Calculated properties

C16H16CaO5S in Cmc2_1, no. 36 was studied in r2SCAN+rVV10, where its ΔEf equals -0.43 eV per atom. Within r2SCAN+rVV10, IrHCl4 in C2/c is found to have a convex hull distance ΔE_hull of 54 meV atom⁻¹, a cohesive energy (E_coh) of 3.20 eV per atom, a crystallographic density Dx of 4.06 g/cm3 and a DFT+SOC formation energy of -0.677 eV per atom. Zn3PtBa2 in Fmmm, no. 69 was studied in r²SCAN, where its imaginary part of the interband dielectric function at 0.5 eV equals 50, its imaginary part of the interband dielectric function at 0.75 eV equals 36, its imaginary part of the interband dielectric function at 1 eV equals 29, its imaginary part of the interband dielectric function at 1.25 eV equals 25, its imaginary part of the interband dielectric function at 1.5 eV equals 19 and its imaginary part of the interband dielectric function at 2 eV equals 9.3. As measured, Mn(SCN)2·4H2O (P21/c) has a volume of 13.06 Å³/atom (diffraction). Mn(SCN)2·4H2O in P21/c was studied in r2SCAN+rVV10, where its mean atomic volume equals 12.1 Å^3/atom.